Simulation summary

Q: What does rev-vdW-DF2 give for tetragonal bismuthyl bromide in P4/nmm, no. 129 (biaxially strained by -4.5% in the (001) plane) (remark: doubtful)?
A: The orientationally averaged effective hole mass (harmonic average) is 1.206 m₀.

Task: estimate the LDA result for monoclinic C₃H₉ClSi in P2₁/m, no. 11 (remark: doubtful).
Answer: orientationally averaged effective hole mass (harmonic average) 2.019 m₀

Task: estimate the GGA-PBEsol result for YbIn2O4 in C2/m (remark: doubtful: it relaxed to a cell whose proportions differ from the given one's by over 8%; 4f levels left out).
Answer: orientationally averaged effective hole mass (harmonic average) 1.579 m₀

Task: estimate the rSCAN result for K2PtI6 in P4/mnc.
Answer: orientationally averaged effective hole mass (harmonic average) 0.929 m₀

Q: What does vdW-DF2 give for cubic C₂N₄Si in Pn-3m, no. 224 (biaxially strained by +3% in the (001) plane) (remark: doubtful)?
A: The orientationally averaged effective hole mass (harmonic average) is 0.942 m₀.

Q: What does r²SCAN give for tetragonal In₃LiP₂Te₂ in P-4m2, no. 115?
A: The orientationally averaged effective hole mass (harmonic average) is 0.306 m₀.

Task: estimate the MS2 result for tetragonal HfO₄Sn in P-4m2, no. 115 (at a pressure of 9 GPa).
Answer: orientationally averaged effective hole mass (harmonic average) 1.370 m₀

Q: What does LDA give for rhombohedral AlB₂LuO₆ in R-3, no. 148 (remark: doubtful)?
A: The orientationally averaged effective hole mass (harmonic average) is 2.185 m₀.

Q: What does r²SCAN give for orthorhombic Cu₃InSrTe₄ in Ama2, no. 40?
A: The orientationally averaged effective hole mass (harmonic average) is 0.247 m₀.

Task: estimate the r²SCAN result for orthorhombic In₂Se₅Sr₂ in Ima2, no. 46.
Answer: orientationally averaged effective hole mass (harmonic average) 0.427 m₀

Q: What does r²SCAN give for cubic cesium lead tribromide (-1.5% strain applied along the [001] axis)?
A: The orientationally averaged effective hole mass (harmonic average) is 0.168 m₀, the energy relative to the unstrained structure is 1.616 meV per atom and the uniaxial tensile stress (negative in compression) is -0.779 GPa.
In the lab, unstrained CsPbBr3 (Pnma) shows a hole mass of 0.26 m_e (angle-resolved photoelectron spectroscopy).

Task: estimate the GGA-PBEsol result for tetragonal Rb₂SnTe₄Zn in I-42m, no. 121 (-0.5% strain applied along the [001] axis).
Answer: orientationally averaged effective hole mass (harmonic average) 0.650 m₀, energy relative to the unstrained structure 0.145 meV per atom and uniaxial tensile stress (negative in compression) -0.228 GPa

Task: estimate the GGA-PBEsol result for trigonal InN₂Sc in P3m1, no. 156 (-1.2% strain applied along the [0001] axis).
Answer: orientationally averaged effective hole mass (harmonic average) 0.560 m₀

Task: estimate the rev-vdW-DF2 result for orthorhombic chromium thiochloride in Pmmn, no. 59.
Answer: orientationally averaged effective hole mass (harmonic average) 0.386 m₀, maximum local spin moment 2.884 μ_B, MCA energy (positive for easy-axis anisotropy) -0.008 meV per atom, Ku -0.067 MJ/m³ and orbital magnetic moment of the most magnetic element -0.021 μ_B

Task: estimate the GGA-PBEsol result for monoclinic Al₅InP₂Sb₄ in Cm, no. 8.
Answer: orientationally averaged effective hole mass (harmonic average) 0.173 m₀

Task: estimate the r2SCAN+D4 result for C22H24S2 in P-1 (at 1 GPa) (remark: doubtful).
Answer: orientationally averaged effective hole mass (harmonic average) 2.464 m₀